DFT results

At the r2SCAN meta-GGA level, Nb3ZrO8 (space group Cmmm) shows a longest Zr bond length in the first coordination shell of 2.205 Å.
At the r²SCAN+D3(BJ) level, AlN (space group P-6m2) shows a relative energy vs. the wurtzite polymorph of 869.4 meV atom⁻¹.
At the DFT (PBEsol) level, zinc blende SiC (+1% biaxial strain in the (111) plane) shows a calculated minimum direct band gap of 4.349 eV. Experiment gives unstrained SiC (3C, F-43m) a smallest direct gap of 6.0 eV (298 K).
According to PET-OMat-S (machine-learned potential), CoCrO3 (space group R32) (remark: without LO-TO splitting) has an ω_max(Γ) of 645 cm^-1.
According to PBE0@PBE, GaAl5As6 (space group Pm) has a calculated minimum direct band gap of 2.706 eV.
According to PET-OMat-S (machine-learned potential), HfWVC3 (space group P3m1) (remark: without LO-TO splitting) has an ω_max(Γ) of 660 cm^-1.
At the r2SCAN meta-GGA level, Li5PS4Cl2 (space group Amm2) shows a calculated minimum direct band gap of 3.252 eV.
At the CHGNet 0.3.0 (machine-learned potential) level, FeSn2 (space group Fmmm) (+2% uniaxial strain along [001]) shows a volume of 19 Å³ per atom. When unstrained FeSn2 (I4/mcm) is measured, the volume is 18.92 Å³/atom (295 K, diffraction).
At the PET-OMAD-S (machine-learned potential) level, Al2B2N3Sb (space group Amm2) shows a volume of 14 Å³ per atom.
According to WC, LiVF3 (space group R-3) has a net spin moment of 0.0 μB/atom.
At the r2SCAN meta-GGA level, a sheet of SnO (+2.4% biaxial strain in its plane) shows an E_strained − E_unstrained of 10.62 meV atom⁻¹ and a mean normal membrane stress (tension positive) of 1.883 N/m.
According to r2SCAN meta-GGA, In3AlN4 (space group Pm) (-1.5% biaxial strain in the (100) plane) has a cell parameter a of 5.614 Å, a b lattice parameter of 3.368 Å, a lattice parameter c of 5.882 Å, a density of 6.382 g cm⁻³, a mean nearest-neighbour (NN) spacing of 2.009 Å and a shortest N–X distance (X in the first shell) of 1.883 Å.
At the DFT (PBE) level, NaLiCo2O4 (space group Pmm2) (-1.6% uniaxial strain along [001]) (remark: doubtful) shows a DOS within ~0.2 eV of E_F of 0.420 states/eV per atom.
At the PBE+U level, Ba2MnB2O6 (space group R-3m) shows a cell parameter a of 5.449 Å and a lattice parameter c of 17.11 Å.
At the DFT (PBEsol) level, CuPt-ordered GaAlAs2 (+1.5% uniaxial strain along [0001]) shows a volume of 23 Å³ per atom.
According to PET-OMat-S (machine-learned potential), WTiSi2 (space group Pmc21) (+0.75% uniaxial strain along [010]) has a volume of 15 Å³ per atom.
At the RPBE level, MgCd4O5 (space group I-4) (remark: doubtful: it includes the strain energy of another functional's geometry) shows an E_form of -1.2 eV/atom.
According to PET-OMat-S (machine-learned potential), TiTaGe2Si2 (space group F222) (remark: without LO-TO splitting) has an ω_max(Γ) of 360 cm^-1.
At the HSE06 hybrid DFT level, a sheet of SnPtS4 (+3% uniaxial strain along a shortest lattice vector) shows a VBM depth below vacuum of 6.9 eV.
At the HSE06@PBE level, Mo2S3Se (space group P3m1) (+3.6% shear strain between [11-20] and [0001]) shows a calculated minimum direct band gap of 1.962 eV.
At the SevenNet-0 (machine-learned potential) level, Ti3Pb (space group P63/mmc) (+1.2% biaxial strain in the (0001) plane) shows a volume of 19 Å³ per atom.
According to DFT (PBE), CrVO4 (space group P-421m) (+1.2% biaxial strain in the (100) plane) has a lattice parameter c of 5.819 Å, a density of 4.612 g cm⁻³, a mean nearest-neighbour (NN) spacing of 1.896 Å, a shortest Cr–X distance (X in the first shell) of 1.941 Å, a longest Cr bond length in the first coordination shell of 1.974 Å and a perpendicular strain ε_⊥ along the (100) normal of -1.525 %.
According to DFT (PBEsol), Ta2TiVC4 (space group C2/m) (-1% uniaxial strain along [010]) has a volume of 10 Å³ per atom.
At the DFT (PBEsol) level, B2 InY (on the lattice of MgY) (remark: without LO-TO splitting) shows an ω_max(Γ) of 123 cm^-1.